Computed values

At the DFT-LDA level, ordered Cd0.5Hg0.5Te (P3m1) (remark: without LO-TO splitting) shows a highest optical phonon frequency at Γ of 151 cm-1.
At the r²SCAN level, L12 ZrAl3 (Pm-3m) shows a mean density of states in a window of roughly ±0.2 eV centred on E_F of 0.423 states/eV per atom, a mean Fermi velocity ⟨v_F⟩ of 7.558 10⁵ m/s, a polycrystalline shear modulus in the Voigt-Reuss-Hill approximation of 74.64 GPa, a Young's modulus E in the Hill approximation of 183.1 GPa, a C11 of 197.3 GPa and a C12 of 68.72 GPa. Experiment gives ZrAl3 (I4/mmm) a Young's modulus of 200 GPa (295 K, Berkovich nanoindentation).